DFT results

| compound | space group | system | experiment | functional | remark | calculated E_g^dir [eV] |
|---|---|---|---|---|---|---|
| LiF2H | R-3m | +1% isotropic strain within the (0001) plane | - | PBE0@PBE | - | 11.02 |
| wurtzite cadmium(II) sulfide | P63mc | under 3 GPa | CdS (hexagonal, P63mc) at ambient pressure: band gap 2.42 eV | PBE0 | - | 2.813 |
| Ge7Si | P3m1 | -2.25% uniaxial strain along [11-20], other dimensions held | - | GGA-PBE | doubtful: the gap is so narrow that the bands may be crossed or inverted | 0.090 |
| PtHfS2Se2 | - | sheet | - | PBE0@PBE | - | 2.397 |
| K2NiF4-type distrontium titanate | - | +2% isotropic strain within the (110) plane | - | HSE | - | 3.562 |
| ordered ZnSe0.6Te0.4 | Imm2 | +2% strain applied along the [001] axis | - | r2SCAN+D4 | - | 1.262 |
| Fe4GeSi3 | R3 | -2% biaxial strain in the (0001) plane | - | SCAN | - | 0.334 |
| ordered Mg0.25Cd0.5Hg0.25Te | Cm | -1.2% strain applied along the [001] axis | - | HSE06+D3(BJ) | - | 1.483 |
| HfTiO4 | I-4m2 | +0.75% shear strain between [110] and [001] | - | HSEsol | doubtful: the cells may differ in a second way, such as a distortion that only some of them made, so their differences needn't come from the stated change | 4.319 |
| AlS (aluminium monosulfide) | - | sheet | - | r²SCAN | - | 3.456 |
| Pb2InNbO6 (PIN) | P4/mmm | - | - | GGA-PBE | - | 1.546 |
| 2H-gallium(III) phosphide | - | - | GaP (P63mc): band gap 2.19 eV (nanostructure, film, 10 K, photoluminescence excitation) | GW (G₀W₀@PBEsol) | - | 2.129 |
| Zr3GeO8 | Immm | - | - | GW (G₀W₀@PBE) | - | 3.461 |
| BSb (boron antimonide) | - | sheet | - | r²SCAN | - | 0.451 |
| HfSn2SiO8 | Cmm2 | constrained to the Sn2GeSiO8 lattice | - | GGA-PBEsol | - | 2.744 |
| ScSbSeTe2 | P21/m | - | - | GGA-PBEsol | - | 0.896 |
| AlGa2BAs4 | Pm | - | - | HSE06@PBE | - | 0.771 |
| chalcopyrite zinc germanium diarsenide | - | +1.5% isotropic strain within the (001) plane | unstrained ZnGeAs2 (chalcopyrite, I-42d): band gap 1.15 eV (at Γ) | r²SCAN | - | 0.410 |
| β-indium(II) selenide | - | - | band gap 1.28 eV | PBE+D3(BJ) | - | 0.357 |
| BaSrTi2O6 | Pm | - | BaSrTi2O6 (alloy, Pm-3m): smallest direct gap 3.96 eV (film, optical transmittance) | HSEsol | - | 4.017 |
| PtZrS4 | P2/m | - | - | HSE06@PBE | - | 1.761 |
| AlYSc2O6 | R3 | - | - | PBE0 | - | 7.025 |
| CdGeSb2Se5 | P3m1 | +1% equibiaxial strain in (0001), other strain components zero | - | HSE06@PBE | doubtful: the step to a band edge, which was taken from another method's bands, may not hold here | 0.559 |
| ScZnAlO4 | R3m | -2% biaxial strain in the (0001) plane | - | HSE06+D3(BJ)-ATM | - | 5.098 |
| ordered Cd0.5Hg0.5S | P3m1 | - | - | HSE | - | 1.167 |
| ordered PbS0.5Se0.5 | - | sheet, -2% in-plane uniaxial strain perpendicular to the shortest lattice vector | - | HSE06@PBE | - | 1.780 |
| cubic boron monophosphide | - | - | BP (F-43m): smallest direct gap 4.25 eV (film, photo- and electroreflectance) | PBE+D3 | - | 3.398 |
| cristobalite silicon dioxide | P41212 | - | SiO2 (P42/mnm): optical gap 8.75 eV (single crystal, 290 K, optical absorption threshold) | optB86b-vdW | - | 5.737 |
| Ta3Al3N8 | Pm | +1.5% equibiaxial strain in (001), other strain components zero | - | HSE06@PBE | - | 3.799 |
| wurtzite indium(III) antimonide | - | - | InSb (zincblende, F-43m): band gap 0.18 eV (298 K) | B3LYP | doubtful: the run may have ended in a false, metastable or unconverged electronic or spin state | 0.472 |
| ordered CuIn0.5Ga0.5Te2 | I-4 | +1.5% strain applied along the [001] axis | CuIn0.5Ga0.5Te2 (alloy, I-42d): band gap 1.27 eV (film, optical absorption) | mBJ | - | 0.919 |
| SnO | - | sheet, +4% uniaxial strain in its plane, at right angles to a shortest lattice vector | - | GGA-PBEsol | - | 2.688 |